Computed values

gamma-MgAgSb / DFT (r2SCAN) / shear modulus: 21 GPa / Young's modulus: 57 GPa; vs lab value: MgAgSb (I-4c2): Young's modulus 55 GPa (polycrystal, nanostructure, indentation)
ZrOS [P2_13, No. 198] / DFT (r2SCAN) / shear modulus: 58 GPa / Young's modulus: 154 GPa
K2Pb2Te3 [C2/c] / r2SCAN+rVV10 / shear modulus: 8 GPa / Young's modulus: 21 GPa
Pb4Se3S [P4/mmm] / r2SCAN+rVV10 / shear modulus: 31 GPa / Young's modulus: 78 GPa